According to r²SCAN, La3Au2Sn4 (No. 12) has an atomic volume of 28.2 Å^3/atom. According to DFT-LDA, TiMnAs (P-62m) (spins 120° order) has an atomic volume of 13.2 Å^3/atom. At the HSE06+D3(BJ) level, C6H8N2O2 (No. 14) (at 4 GPa) shows an atomic volume of 7.3 Å^3/atom. Experimentally, C6H8N2O2 (P21/c) at ambient pressure has a volume of 9.31 Å³/atom (293 K, diffraction). At the r²SCAN level, Pb3Si3C8 (R3m) shows an atomic volume of 13.0 Å^3/atom.